Simulation summary

- YLuZr2Co2Ni2Al2 (Pmm2): MACE-MPA-0 (machine-learned potential) compression modulus 106 GPa
- NiPd3Pt4Bi8 (P-3m1, no. 164): PET-OMat-S (machine-learned potential) Debye temperature from elastic constants 162.9 K
- Ba2TaRuO6 (Cmmm, no. 65): LDA D(E) averaged from about 0.4 eV below to about 0.4 eV above EF 0.282 states/eV per atom, maximum local spin moment 0.000 μB
- LaCuCoP2 (I-4m2, no. 119), (100) facet, slab thickness = 5.9 Å: HSE total magnetic moment per atom 0.21 μB/atom
- antimony(III) selenide (P21/m, no. 11), (010) facet, slab thickness = 8.0 Å: GGA-PBEsol E_vac − E_CBM 4.03 eV; vs measured: Sb2Se3 (Pnma): electron affinity = 4.15 eV
- Mg3Au2Zn2 (Cmmm, no. 65): GGA-PBEsol V/N 16.9 Å3/atom
- Hf2AgCu (P4mm, no. 99), neutral point defect V_Cu, calculated in a cell of 32 atoms: r²SCAN D(E) averaged from about 0.4 eV below to about 0.4 eV above EF 0.506 states/eV per atom
- ordered Mg0.5Cd0.25Hg0.25Se (I-4, no. 82): GGA-PBEsol elastic modulus C33 62.13 GPa, elastic modulus C44 21.44 GPa, maximum zone-centre vibrational frequency of the computational cell 287.5 cm⁻¹, Voigt-Reuss-Hill Poisson ratio ν_VRH 0.365, polycrystalline longitudinal elastic wave velocity vl 3.662 km/s, polycrystalline transverse sound velocity 1.689 km/s
- HgO (C2/c), Zn substituting for Hg, 1 in 18: r2SCANh calculated largest gap near EF 2.253 eV, calculated E_LUMO − E_HOMO 2.253 eV; vs measured: undoped HgO (Pnma): band gap = 2.2 eV (at an unstated temperature)
- Al5P4Sb (I-4), (100) surface, 8.8 Å film: GGA-PBEsol E_vac − E_CBM 4.52 eV
- Rb2TcF6 (P-3m1, no. 164): GGA-PBEsol (remark: doubtful: the average over energy may be far from the value at the Fermi level itself, and can even change the other way) D(E) averaged from about 0.4 eV below to about 0.4 eV above EF 0.927 states/eV per atom
- Sr2NiSbO6 (Fm-3m, no. 225): TM formation enthalpy -2.09 eV atom⁻¹